1. LuY(BO3)2 (R-3): r2SCAN, harmonic lowest zone-centre optical mode frequency calculated with r2SCAN (negative if imaginary) 109 cm⁻¹, highest optical phonon frequency at the Gamma point calculated with r2SCAN without LO/TO splitting 1246 cm⁻¹, softest cell-doubling zone-boundary phonon in r2SCAN (imaginary frequencies given as negative) 39 cm⁻¹, largest imaginary phonon frequency (r2SCAN, given as negative, 0 if none) 0 cm⁻¹, highest r2SCAN phonon frequency 1374 cm⁻¹, average phonon frequency (r2SCAN) 503 cm⁻¹
2. NiGaSi (F-43m), element: Ni: r2SCAN, harmonic lowest zone-centre optical mode frequency calculated with r2SCAN (negative if imaginary) 216 cm⁻¹, highest optical phonon frequency at the Gamma point calculated with r2SCAN without LO/TO splitting 281 cm⁻¹, softest cell-doubling zone-boundary phonon in r2SCAN (imaginary frequencies given as negative) 86 cm⁻¹, largest imaginary phonon frequency (r2SCAN, given as negative, 0 if none) 0 cm⁻¹, highest r2SCAN phonon frequency 316 cm⁻¹, average phonon frequency (r2SCAN) 216 cm⁻¹
3. monazite-type CaSO4: r2SCAN, harmonic lowest zone-centre optical mode frequency calculated with r2SCAN (negative if imaginary) 56 cm⁻¹, highest optical phonon frequency at the Gamma point calculated with r2SCAN without LO/TO splitting 1190 cm⁻¹, softest cell-doubling zone-boundary phonon in r2SCAN (imaginary frequencies given as negative) 27 cm⁻¹, largest imaginary phonon frequency (r2SCAN, given as negative, 0 if none) 0 cm⁻¹, highest r2SCAN phonon frequency 1236 cm⁻¹, average phonon frequency (r2SCAN) 482 cm⁻¹; vs observed: CaSO4 (Cmcm): highest zone-centre phonon 1160 cm⁻¹ (Raman)
4. W4Se5S3 (R3m): r2SCAN+rVV10, harmonic lowest zone-centre optical mode frequency calculated with r2SCAN (negative if imaginary) 110 cm⁻¹, highest optical phonon frequency at the Gamma point calculated with r2SCAN without LO/TO splitting 410 cm⁻¹, softest cell-doubling zone-boundary phonon in r2SCAN (imaginary frequencies given as negative) 22 cm⁻¹, largest imaginary phonon frequency (r2SCAN, given as negative, 0 if none) 0 cm⁻¹, highest r2SCAN phonon frequency 410 cm⁻¹, average phonon frequency (r2SCAN) 224 cm⁻¹
5. AgZn3AuO5 (Cm): r2SCAN, harmonic lowest zone-centre optical mode frequency calculated with r2SCAN (negative if imaginary) 21 cm⁻¹, highest optical phonon frequency at the Gamma point calculated with r2SCAN without LO/TO splitting 683 cm⁻¹, softest cell-doubling zone-boundary phonon in r2SCAN (imaginary frequencies given as negative) 13 cm⁻¹, largest imaginary phonon frequency (r2SCAN, given as negative, 0 if none) 0 cm⁻¹, highest r2SCAN phonon frequency 689 cm⁻¹, average phonon frequency (r2SCAN) 308 cm⁻¹
6. YTa7O19 (Pm): r2SCAN, harmonic lowest zone-centre optical mode frequency calculated with r2SCAN (negative if imaginary) -53 cm⁻¹, highest optical phonon frequency at the Gamma point calculated with r2SCAN without LO/TO splitting 970 cm⁻¹, softest cell-doubling zone-boundary phonon in r2SCAN (imaginary frequencies given as negative) -64 cm⁻¹, largest imaginary phonon frequency (r2SCAN, given as negative, 0 if none) -64 cm⁻¹, highest r2SCAN phonon frequency 1007 cm⁻¹
7. Nb2N (Pnnm): r2SCAN, harmonic lowest zone-centre optical mode frequency calculated with r2SCAN (negative if imaginary) 150 cm⁻¹, highest optical phonon frequency at the Gamma point calculated with r2SCAN without LO/TO splitting 572 cm⁻¹, softest cell-doubling zone-boundary phonon in r2SCAN (imaginary frequencies given as negative) 112 cm⁻¹, largest imaginary phonon frequency (r2SCAN, given as negative, 0 if none) 0 cm⁻¹, highest r2SCAN phonon frequency 578 cm⁻¹, average phonon frequency (r2SCAN) 309 cm⁻¹
8. Cs2AgAu (Fm-3m), element: Ag: r2SCAN+rVV10, harmonic lowest zone-centre optical mode frequency calculated with r2SCAN (negative if imaginary) 39 cm⁻¹, highest optical phonon frequency at the Gamma point calculated with r2SCAN without LO/TO splitting 67 cm⁻¹, softest cell-doubling zone-boundary phonon in r2SCAN (imaginary frequencies given as negative) 10 cm⁻¹, largest imaginary phonon frequency (r2SCAN, given as negative, 0 if none) 0 cm⁻¹, highest r2SCAN phonon frequency 77 cm⁻¹, average phonon frequency (r2SCAN) 47 cm⁻¹
9. MoO3 (P6_3/m): r2SCAN, harmonic lowest zone-centre optical mode frequency calculated with r2SCAN (negative if imaginary) 45 cm⁻¹, highest optical phonon frequency at the Gamma point calculated with r2SCAN without LO/TO splitting 1046 cm⁻¹, softest cell-doubling zone-boundary phonon in r2SCAN (imaginary frequencies given as negative) 19 cm⁻¹, largest imaginary phonon frequency (r2SCAN, given as negative, 0 if none) 0 cm⁻¹, highest r2SCAN phonon frequency 1054 cm⁻¹, average phonon frequency (r2SCAN) 410 cm⁻¹; vs observed: MoO3 (orthorhombic alpha, Pnma): highest zone-centre phonon 996 cm⁻¹ (300 K, micro-Raman)
10. IrZn5 (P3m1), element: Zn: r2SCAN, harmonic lowest zone-centre optical mode frequency calculated with r2SCAN (negative if imaginary) 34 cm⁻¹, highest optical phonon frequency at the Gamma point calculated with r2SCAN without LO/TO splitting 243 cm⁻¹, softest cell-doubling zone-boundary phonon in r2SCAN (imaginary frequencies given as negative) 27 cm⁻¹, largest imaginary phonon frequency (r2SCAN, given as negative, 0 if none) 0 cm⁻¹, highest r2SCAN phonon frequency 246 cm⁻¹, average phonon frequency (r2SCAN) 136 cm⁻¹
11. MoTe2 (P-3m1): r2SCAN+rVV10, harmonic lowest zone-centre optical mode frequency calculated with r2SCAN (negative if imaginary) 20 cm⁻¹, highest optical phonon frequency at the Gamma point calculated with r2SCAN without LO/TO splitting 292 cm⁻¹, softest cell-doubling zone-boundary phonon in r2SCAN (imaginary frequencies given as negative) -191 cm⁻¹, r2SCAN+vdW most imaginary phonon frequency (negative, or 0 if there are no imaginary modes) -191 cm⁻¹, highest r2SCAN phonon frequency 292 cm⁻¹; vs observed: MoTe2 (P63/mmc): highest zone-centre phonon 290 cm⁻¹ (micro-Raman)
12. Y2O2Te (I4/mmm): r2SCAN, harmonic lowest zone-centre optical mode frequency calculated with r2SCAN (negative if imaginary) 66 cm⁻¹, highest optical phonon frequency at the Gamma point calculated with r2SCAN without LO/TO splitting 516 cm⁻¹, softest cell-doubling zone-boundary phonon in r2SCAN (imaginary frequencies given as negative) -37 cm⁻¹, largest imaginary phonon frequency (r2SCAN, given as negative, 0 if none) -37 cm⁻¹, highest r2SCAN phonon frequency 594 cm⁻¹
13. LiBe2BO4 (I-42m): r2SCAN, harmonic lowest zone-centre optical mode frequency calculated with r2SCAN (negative if imaginary) 427 cm⁻¹, highest optical phonon frequency at the Gamma point calculated with r2SCAN without LO/TO splitting 947 cm⁻¹, softest cell-doubling zone-boundary phonon in r2SCAN (imaginary frequencies given as negative) 245 cm⁻¹, largest imaginary phonon frequency (r2SCAN, given as negative, 0 if none) 0 cm⁻¹, highest r2SCAN phonon frequency 1165 cm⁻¹, average phonon frequency (r2SCAN) 630 cm⁻¹
14. Mg6NiO8 (Fm-3m): r2SCAN, harmonic lowest zone-centre optical mode frequency calculated with r2SCAN (negative if imaginary) 233 cm⁻¹, highest optical phonon frequency at the Gamma point calculated with r2SCAN without LO/TO splitting 592 cm⁻¹, softest cell-doubling zone-boundary phonon in r2SCAN (imaginary frequencies given as negative) 148 cm⁻¹, largest imaginary phonon frequency (r2SCAN, given as negative, 0 if none) 0 cm⁻¹, highest r2SCAN phonon frequency 688 cm⁻¹, average phonon frequency (r2SCAN) 418 cm⁻¹
15. Tc5Si3 (I4/mcm): r2SCAN, harmonic lowest zone-centre optical mode frequency calculated with r2SCAN (negative if imaginary) 88 cm⁻¹, highest optical phonon frequency at the Gamma point calculated with r2SCAN without LO/TO splitting 535 cm⁻¹, softest cell-doubling zone-boundary phonon in r2SCAN (imaginary frequencies given as negative) 71 cm⁻¹, largest imaginary phonon frequency (r2SCAN, given as negative, 0 if none) 0 cm⁻¹, highest r2SCAN phonon frequency 535 cm⁻¹, average phonon frequency (r2SCAN) 230 cm⁻¹
16. GaZr2NbO8 (I-42m): r2SCAN, harmonic lowest zone-centre optical mode frequency calculated with r2SCAN (negative if imaginary) 112 cm⁻¹, highest optical phonon frequency at the Gamma point calculated with r2SCAN without LO/TO splitting 737 cm⁻¹, softest cell-doubling zone-boundary phonon in r2SCAN (imaginary frequencies given as negative) 32 cm⁻¹, largest imaginary phonon frequency (r2SCAN, given as negative, 0 if none) 0 cm⁻¹, highest r2SCAN phonon frequency 768 cm⁻¹, average phonon frequency (r2SCAN) 382 cm⁻¹
17. CdGa2GeAs4 (I-42m): r2SCAN+rVV10, harmonic lowest zone-centre optical mode frequency calculated with r2SCAN (negative if imaginary) 60 cm⁻¹, highest optical phonon frequency at the Gamma point calculated with r2SCAN without LO/TO splitting 274 cm⁻¹, softest cell-doubling zone-boundary phonon in r2SCAN (imaginary frequencies given as negative) 48 cm⁻¹, largest imaginary phonon frequency (r2SCAN, given as negative, 0 if none) 0 cm⁻¹, highest r2SCAN phonon frequency 282 cm⁻¹, average phonon frequency (r2SCAN) 171 cm⁻¹
18. WB (P-6m2): r2SCAN, harmonic lowest zone-centre optical mode frequency calculated with r2SCAN (negative if imaginary) 406 cm⁻¹, highest optical phonon frequency at the Gamma point calculated with r2SCAN without LO/TO splitting 609 cm⁻¹, softest cell-doubling zone-boundary phonon in r2SCAN (imaginary frequencies given as negative) 100 cm⁻¹, largest imaginary phonon frequency (r2SCAN, given as negative, 0 if none) -31 cm⁻¹, highest r2SCAN phonon frequency 710 cm⁻¹
19. RhSn (P-62m): r2SCAN, harmonic lowest zone-centre optical mode frequency calculated with r2SCAN (negative if imaginary) 92 cm⁻¹, highest optical phonon frequency at the Gamma point calculated with r2SCAN without LO/TO splitting 249 cm⁻¹, softest cell-doubling zone-boundary phonon in r2SCAN (imaginary frequencies given as negative) 41 cm⁻¹, largest imaginary phonon frequency (r2SCAN, given as negative, 0 if none) 0 cm⁻¹, highest r2SCAN phonon frequency 273 cm⁻¹, average phonon frequency (r2SCAN) 146 cm⁻¹
20. Th3P4-type La3Se4: r2SCAN, harmonic lowest zone-centre optical mode frequency calculated with r2SCAN (negative if imaginary) 53 cm⁻¹, highest optical phonon frequency at the Gamma point calculated with r2SCAN without LO/TO splitting 166 cm⁻¹, softest cell-doubling zone-boundary phonon in r2SCAN (imaginary frequencies given as negative) 44 cm⁻¹, largest imaginary phonon frequency (r2SCAN, given as negative, 0 if none) 0 cm⁻¹, highest r2SCAN phonon frequency 166 cm⁻¹, average phonon frequency (r2SCAN) 110 cm⁻¹
21. TlCu2SbS4 (Ama2), element: Tl: r2SCAN, harmonic lowest zone-centre optical mode frequency calculated with r2SCAN (negative if imaginary) 31 cm⁻¹, highest optical phonon frequency at the Gamma point calculated with r2SCAN without LO/TO splitting 351 cm⁻¹, softest cell-doubling zone-boundary phonon in r2SCAN (imaginary frequencies given as negative) 24 cm⁻¹, largest imaginary phonon frequency (r2SCAN, given as negative, 0 if none) 0 cm⁻¹, highest r2SCAN phonon frequency 354 cm⁻¹, average phonon frequency (r2SCAN) 160 cm⁻¹
22. Ag (Cmcm): r2SCAN, harmonic lowest zone-centre optical mode frequency calculated with r2SCAN (negative if imaginary) 21 cm⁻¹, highest optical phonon frequency at the Gamma point calculated with r2SCAN without LO/TO splitting 183 cm⁻¹, softest cell-doubling zone-boundary phonon in r2SCAN (imaginary frequencies given as negative) 13 cm⁻¹, largest imaginary phonon frequency (r2SCAN, given as negative, 0 if none) 0 cm⁻¹, highest r2SCAN phonon frequency 183 cm⁻¹, average phonon frequency (r2SCAN) 104 cm⁻¹
23. Li4Cu3Ge2C6 (P321): r2SCAN, harmonic lowest zone-centre optical mode frequency calculated with r2SCAN (negative if imaginary) 17 cm⁻¹, highest optical phonon frequency at the Gamma point calculated with r2SCAN without LO/TO splitting 1591 cm⁻¹, softest cell-doubling zone-boundary phonon in r2SCAN (imaginary frequencies given as negative) 7 cm⁻¹, largest imaginary phonon frequency (r2SCAN, given as negative, 0 if none) 0 cm⁻¹, highest r2SCAN phonon frequency 1621 cm⁻¹, average phonon frequency (r2SCAN) 494 cm⁻¹
24. KSr2Ta3O9 (P-3m1): r2SCAN, harmonic lowest zone-centre optical mode frequency calculated with r2SCAN (negative if imaginary) 101 cm⁻¹, highest optical phonon frequency at the Gamma point calculated with r2SCAN without LO/TO splitting 759 cm⁻¹, softest cell-doubling zone-boundary phonon in r2SCAN (imaginary frequencies given as negative) 63 cm⁻¹, largest imaginary phonon frequency (r2SCAN, given as negative, 0 if none) 0 cm⁻¹, highest r2SCAN phonon frequency 826 cm⁻¹, average phonon frequency (r2SCAN) 314 cm⁻¹
25. AgHg2GaTe4 (I-42m): r2SCAN+rVV10, harmonic lowest zone-centre optical mode frequency calculated with r2SCAN (negative if imaginary) 19 cm⁻¹, highest optical phonon frequency at the Gamma point calculated with r2SCAN without LO/TO splitting 198 cm⁻¹, softest cell-doubling zone-boundary phonon in r2SCAN (imaginary frequencies given as negative) 12 cm⁻¹, largest imaginary phonon frequency (r2SCAN, given as negative, 0 if none) 0 cm⁻¹, highest r2SCAN phonon frequency 205 cm⁻¹, average phonon frequency (r2SCAN) 100 cm⁻¹
26. Na2Al4O7 (P-1): r2SCAN, harmonic lowest zone-centre optical mode frequency calculated with r2SCAN (negative if imaginary) 75 cm⁻¹, highest optical phonon frequency at the Gamma point calculated with r2SCAN without LO/TO splitting 992 cm⁻¹, softest cell-doubling zone-boundary phonon in r2SCAN (imaginary frequencies given as negative) -35 cm⁻¹, largest imaginary phonon frequency (r2SCAN, given as negative, 0 if none) -35 cm⁻¹, highest r2SCAN phonon frequency 1035 cm⁻¹
27. Heusler Ru2TiSn (Fm-3m): r2SCAN+rVV10, harmonic lowest zone-centre optical mode frequency calculated with r2SCAN (negative if imaginary) 217 cm⁻¹, highest optical phonon frequency at the Gamma point calculated with r2SCAN without LO/TO splitting 235 cm⁻¹, softest cell-doubling zone-boundary phonon in r2SCAN (imaginary frequencies given as negative) 125 cm⁻¹, largest imaginary phonon frequency (r2SCAN, given as negative, 0 if none) 0 cm⁻¹, highest r2SCAN phonon frequency 329 cm⁻¹, average phonon frequency (r2SCAN) 199 cm⁻¹
28. Cs2MgHg2Te4 (Ibam): r2SCAN+rVV10, harmonic lowest zone-centre optical mode frequency calculated with r2SCAN (negative if imaginary) -6 cm⁻¹, highest optical phonon frequency at the Gamma point calculated with r2SCAN without LO/TO splitting 266 cm⁻¹, softest cell-doubling zone-boundary phonon in r2SCAN (imaginary frequencies given as negative) 5 cm⁻¹, largest imaginary phonon frequency (r2SCAN, given as negative, 0 if none) -6 cm⁻¹, highest r2SCAN phonon frequency 270 cm⁻¹
29. Ta7Re4B4 (Immm): r2SCAN, harmonic lowest zone-centre optical mode frequency calculated with r2SCAN (negative if imaginary) 53 cm⁻¹, highest optical phonon frequency at the Gamma point calculated with r2SCAN without LO/TO splitting 638 cm⁻¹, softest cell-doubling zone-boundary phonon in r2SCAN (imaginary frequencies given as negative) 26 cm⁻¹, largest imaginary phonon frequency (r2SCAN, given as negative, 0 if none) 0 cm⁻¹, highest r2SCAN phonon frequency 686 cm⁻¹, average phonon frequency (r2SCAN) 280 cm⁻¹
30. TlIn2S4 (Fd-3m): r2SCAN, harmonic lowest zone-centre optical mode frequency calculated with r2SCAN (negative if imaginary) 50 cm⁻¹, highest optical phonon frequency at the Gamma point calculated with r2SCAN without LO/TO splitting 311 cm⁻¹, softest cell-doubling zone-boundary phonon in r2SCAN (imaginary frequencies given as negative) -77 cm⁻¹, largest imaginary phonon frequency (r2SCAN, given as negative, 0 if none) -77 cm⁻¹, highest r2SCAN phonon frequency 321 cm⁻¹
31. La3Lu5Pd4 (P4/mmm), element: La: r2SCAN, harmonic lowest zone-centre optical mode frequency calculated with r2SCAN (negative if imaginary) 23 cm⁻¹, highest optical phonon frequency at the Gamma point calculated with r2SCAN without LO/TO splitting 140 cm⁻¹, softest cell-doubling zone-boundary phonon in r2SCAN (imaginary frequencies given as negative) -7 cm⁻¹, highest r2SCAN phonon frequency 140 cm⁻¹
32. SrYMgFeO6 (Pc): harmonic phonons (r2SCAN, with PBEsol+U's Born charges) lowest zone-centre optical mode frequency calculated with r2SCAN (negative if imaginary) 97 cm⁻¹, highest optical phonon frequency at the Gamma point calculated with r2SCAN without LO/TO splitting 709 cm⁻¹, softest cell-doubling zone-boundary phonon in r2SCAN (imaginary frequencies given as negative) 80 cm⁻¹, largest imaginary phonon frequency (r2SCAN, given as negative, 0 if none) 0 cm⁻¹, highest r2SCAN phonon frequency 714 cm⁻¹, average phonon frequency (r2SCAN) 353 cm⁻¹